Q: What does DFT (PBEsol) give for TiW2CrN2 [P4mm]?
A: The atomic volume is 11 A^3/atom.

Task: estimate the BEEF-vdW result for the (001) surface of MnP-type FeAs [Pnma] (11.8 Å film) (remark: not the ground state).
Answer: total magnetic moment per atom 0.4 μB/atom

Q: What does r2SCAN meta-GGA give for a (110)-oriented CrMnRuSb surface [F-43m] (6.5 Å film)?
A: The work function is 4.2 eV.

Task: estimate the r2SCAN meta-GGA result for the neutral Zr vacancy (8-fold site) in Zr3AgZn2 [P4/mmm] (24-atom cell).
Answer: density of electronic states g(E) within roughly 0.4 eV on either side of the Fermi level 0.841 states/eV per atom

Task: estimate the r2SCAN meta-GGA result for a (001)-oriented Ni4AgS8 surface [F-43m] (14.4 Å film).
Answer: mean nearest-neighbor separation 2.255 angstrom, slab thickness between the outermost nuclei 12.51 angstrom and smallest interatomic separation 2.207 angstrom

Task: estimate the DFT (PBEsol) result for Gd substituting for La in La2Ni9Si [Cmmm] (1 in 6).
Answer: a 5.018 angstrom, b lattice parameter 8.299 angstrom, unit-cell parameter c 7.854 angstrom, mean dopant–neighbour distance over the 18 closest atoms 3.017 angstrom and per-atom volume change ΔV/V0 -0.709 %

Q: What does rev-vdW-DF2 give for the (100) surface of TaFePt2 [I4/mmm] (7.7 Å film)?
A: The work function is 5.0 eV.

Q: What does DFT (PBEsol) give for Ta4Ir4Al7Pb [I4/mmm] (middle pair)?
A: The density of electronic states g(E) within roughly 0.4 eV on either side of the Fermi level is 0.370 states/eV per atom.

Q: What does optB88-vdW give for Cs2CeCl6 [Fm-3m]?
A: The atomic volume is 32 A^3/atom.
In the lab, Cs2CeCl6 (P-3m1) shows a volume of 32.48 Å³/atom (diffraction).

Task: estimate the BEEF-vdW result for neutral interstitial H in Sc3Au2CuZn3 [P31m] (27-atom cell).
Answer: density of electronic states g(E) within roughly 0.4 eV on either side of the Fermi level 0.643 states/eV per atom

Q: What does r2SCAN meta-GGA give for the neutral Sn vacancy (site 2 of 3) in AgIn6Au5Sn3 [P1] (30-atom cell)?
A: The density of electronic states g(E) within roughly 0.4 eV on either side of the Fermi level is 0.350 states/eV per atom.

Q: What does PET-OMat-S (machine-learned potential) give for Ba2MgAu6Al [R-3m]?
A: The formation enthalpy is -0.6 eV/atom.

Task: estimate the r²SCAN+SOC result for a (010)-oriented Y2PtSi surface [Amm2] (7.9 Å film).
Answer: work function 3.4 eV

Task: estimate the DFT (PBEsol) result for a (100)-oriented La3Pd surface [Pnma] (3.6 Å film).
Answer: density of electronic states g(E) within roughly 0.2 eV on either side of the Fermi level 2.326 states/eV per atom

Q: What does PBEsol+SOC give for Sm2CrMoO8 [I-4m2]?
A: The calculated band gap Eg is 0.0 eV.

Task: estimate the DFT (PBEsol) result for CoTi2Se4 [C2/m].
Answer: formation enthalpy -1.0 eV/atom